We ran PBE+U on Li2Ti7V2O19 [C2/m] and found that its maximum local spin moment is 1.030 μB.
We ran r2SCAN+SOC on rock-salt yttrium monoselenide (+2.4% biaxial strain in the (001) plane) and found that its DOS within ~0.2 eV of EF is 0.511 states/eV per atom, its Fermi velocity averaged over the Fermi surface is 8.130 10⁵ m/s, its strain energy is 16.82 meV atom⁻¹ and its half-trace of the in-plane stress tensor (compression negative) is 4.533 GPa.
When NiPd5Te6 [P-3m1, #164] (on the lattice of Cr5NiTe6) is calculated with r2SCAN, the DOS within ~0.4 eV of EF is 0.577 states/eV per atom.
When Nb2MoRu9 [P4/mmm] (at 2 GPa) is calculated with PBE, the DOS within ~0.4 eV of EF is 1.052 states/eV per atom.
We ran PBEsol on TiHfSr2O6 [P4mm, #99] (+1.5% biaxial strain in the (001) plane) and found that its volume per atom is 13 Å³ per atom.
We ran PBEsol on niobium pentoxide (Nb2O5) [P2/m, #10] and found that its volume per atom is 14 Å³ per atom. As measured, Nb2O5 (C2/c) has a volume of 11.91 Å³/atom (diffraction).
We ran PBEsol on Zn6SSe5 [R3, #146] and found that its Debye temperature ΘD from the average sound velocity is 281.7 K.
We ran PBEsol on Ni2Pt4Ge3 [Amm2, #38] (remark: doubtful) and found that its DOS within ~0.2 eV of EF is 0.271 states/eV per atom.
We ran WC on TaNb [R-3m, #166] (on the lattice of NbMo) and found that its DOS within ~0.2 eV of EF is 1.176 states/eV per atom.
We ran PBE+D3(BJ) on SnTeClI [Cm, #8] and found that its computed E_gap is 0.0 eV.
We ran GFN1-xTB (tight binding) on AlGaP2 [R3m, #160] and found that its volume per atom is 22 Å³ per atom.
When AlGaNi6 [P4/mmm, #123] (at 1.5 GPa) is calculated with r2SCAN, the DOS within ~0.2 eV of EF is 0.576 states/eV per atom, the spin polarisation in the vicinity of the Fermi level is -62.20 % and the maximum local spin moment is 0.335 μB.
We ran PBEsol on Co8Mo3Ti [P-4m2, #115] (+1% biaxial strain in the (001) plane) and found that its magnetic moment per atom is 0.3 Bohr magnetons per atom.
When WTiNS [P-6m2, #187] is calculated with PET-OMat-S (machine-learned potential), the ΔEf is -0.8 eV/atom.
When In2PAs [P-4m2, #115] is calculated with r2SCAN+D3(BJ) (remark: doubtful: it includes the strain energy of another functional's geometry), the relative total energy (P3m1 phase taken as zero) is -2.04 meV atom⁻¹.
We ran LDA on a freestanding sheet of BiAsSe2Te (+1% biaxial strain in its plane) (remark: doubtful) and found that its conduction band minimum below the vacuum level is 5.4 eV.